Ga3Te3I (Pnma): theory against experiment

Volume. Calculations give 32.14 Å³/atom with r²SCAN+rVV10. In the lab it is 31.95 Å³/atom (diffraction).